Task: estimate the DFT-HSE06 result for SrLi2GeS4 (space group I-42m).
Answer: calculated minimum vertical gap between the valence and conduction bands 3.24 eV, crystallographic density D_x 2.99 g/cm³ and ΔE vs. competing phases -30 meV/atom
Measurements on SrLi2GeS4 (I-42m) find a band gap of 3.75 eV (powder, optical absorption edge) and a density of 3.027 g/cm³ (tetragonal, calculated from X-ray cell).

Q: What does r2SCAN+rVV10 give for intermetallic NaHg (space group Pm-3m)?
A: The photon-energy span of the optically clear window above the lowest-lying plasmon mode is 0.06 eV, the width of the hyperbolic energy window is 0.00 eV, the chroma in the L*a*b* color space is 65, the L* is 97, the colour coordinate a* is -20 and the CIELAB yellow-blue coordinate b* is 62.

Q: What does DFT-r2SCAN give for the mercury molybdenum oxide Hg2Mo2O7 (space group P-1)?
A: The B_0 is 38 GPa.

Q: What does DFT-r2SCAN give for AgGeSbSe3 (space group Cc)?
A: The crystallographic density D_x is 5.62 g/cm³ and the E_coh per atom is 3.02 eV atom⁻¹.

Task: estimate the DFT-HSE06 result for the lanthanum tantalum oxide LaTaO4 (space group Pbca).
Answer: calculated minimum vertical gap between the valence and conduction bands 4.76 eV

Q: What does DFT-r2SCAN give for the iron germanide Fe2Ge (space group P-62m)?
A: The magnetic moment per atom is 1.48 μB per atom.

Task: estimate the HSE06, on the structure from r2SCAN+U, of the electrons alone, at long wavelengths result for the copper zinc titanium oxide CuZnTiO4 (space group Imma).
Answer: refraction index 2.168 and birefringence magnitude 0.180

Q: What does r2SCANh, of the electrons alone, at long wavelengths give for GaLiSi2As4 (space group I-4)?
A: The birefringence magnitude is 0.022 and the refraction index is 3.129.

Task: estimate the r2SCAN+rVV10 result for Li3PSe4 (space group Pmn21).
Answer: magnetic moment per atom 0.00 μB per atom

Q: What does r2SCAN+rVV10 give for Ga2Al4Sb3As3 (space group C2)?
A: The G is 39 GPa and the Young's modulus of elasticity is 97 GPa.

Q: What does DFT-r2SCAN give for the scandium titanium tantalum nitride Sc7Ti2TaN10 (space group P63/mmc)?
A: The magnetic moment per atom is 0.00 μB per atom.

Task: estimate the Boltzmann equation in r2SCAN+rVV10 result for Zn3Sn2P4Te (space group I-4m2) (temperature: 300).
Answer: average lattice thermal conductivity at room temperature (r2SCAN+rVV10) 19.0 W/m-K, lowest principal lattice thermal conductivity at room temperature from the phonon Boltzmann equation with r2SCAN force constants 11.00 W/m-K, ratio of κ_L in the most conductive direction to that in the least conductive at room temperature (Boltzmann transport, r²SCAN) 2.09, average phonon linewidth-to-frequency ratio at room temperature from the Boltzmann transport equation with r2SCAN 0.50 % and off-diagonal share of the lattice thermal conductivity at room temperature from r2SCAN Boltzmann transport 0.00 %

Task: estimate the Boltzmann equation in PET-MAD, on a structure that the potential relaxed and DFT didn't result for Hf2SiN4 (space group Fd-3m) (temperature: 300).
Answer: direction-averaged lattice thermal conductivity at room temperature from the phonon BTE with a machine-learning interatomic potential 24.32 W/m-K, MLIP-BTE lattice thermal conductivity κ_L in the best-conducting direction at room temperature 24.32 W/m-K, κ_L along the lowest-κ direction at room temperature (MLIP, BTE) 24.32 W/m-K, lattice thermal conductivity anisotropy ratio κ_max/κ_min at room temperature (BTE, machine-learned potential) 1.00, κ_L,avg (300 K, isotopically pure, BTE, MLIP) 24.62 W/m-K and phonon ⟨Γ/ω⟩ at room temperature (MLIP, BTE) 1.18 %

Q: What does DFT-HSE06 give for NaVW2S6 (space group P63/mcm)?
A: The calculated minimum vertical gap between the valence and conduction bands is 1.68 eV and the calculated band gap with SOC is 1.55 eV.

Q: What does DFT-HSE06 give for PtCo4TiHf4CaSb6 (space group P3m1) (temperature: 300)?
A: The 4-phonon scattering normalised by total scattering for heat-transporting modes at room temperature (phonon Boltzmann equation, HSE06 hybrid DFT) is 2.7 % and the phonon mean-free-path at a normalised accumulated thermal conductivity of 0.5 at room temperature (Peierls–Boltzmann equation, HSE06) is 54.8 nm.

Task: estimate the DFT-r2SCAN result for intermetallic Co3PtBe4 (space group P4/mmm).
Answer: mean atomic volume 9.3 Å³/atom

Task: estimate the r2SCAN+U result for the platinum vanadium oxide Pt2VO6 (space group C2/m).
Answer: B_0 186 GPa

Q: What does r2SCAN with the coupling to phonons give for the titanium niobium carbide TiNb2C3 (space group I4/mmm)?
A: The γ (r2SCAN) is 7.64 mJ/(mol K²).

Task: estimate the r2SCAN+rVV10 result for HgBiSb (space group C2/m).
Answer: crystallographic density D_x 9.72 g/cm³, ΔE vs. competing phases 61 meV/atom, E_coh per atom 1.98 eV atom⁻¹ and total density of states (TDOS) at E_F 0.22 per eV per atom

Task: estimate the Boltzmann equation in PET-MAD, on a structure that the potential relaxed and DFT didn't result for CuPd3O4 (space group Pmna) (temperature: 300).
Answer: coherence fraction κ_C/κ_L at room temperature (MLIP, BTE) 1.00 %, relative contribution of four-phonon processes to the scattering of heat-carrying modes at room temperature, from the Boltzmann transport equation with a machine-learned potential 7.0 %, mean free path above which phonons carry half of the heat at room temperature (Boltzmann transport, machine-learned potential) 104.9 nm, phonon thermal conductivity along a at room temperature from the BTE with MLIP force constants 38.29 W/m-K, MLIP-BTE κ_l ∥ b at room temperature 31.14 W/m-K and lattice thermal conductivity along the c axis at room temperature (BTE, MLIP) 39.29 W/m-K

Q: What does r2SCAN+rVV10 give for K4Hf2O2F10 (space group Pnnm)?
A: The mean atomic volume is 14.3 Å³/atom.

Q: What does DFT-r2SCAN give for ordered CdTe0.5S0.5 (space group I-42d)?
A: The B_0 is 49 GPa.

Q: What does DFT-r2SCAN give for SrPbHg6Ti8O24 (space group R-3)?
A: The mean atomic volume is 11.7 Å³/atom.

Task: estimate the DFT-r2SCAN result for CaGeP2S6 (space group P1).
Answer: G 5 GPa and Young's modulus of elasticity 12 GPa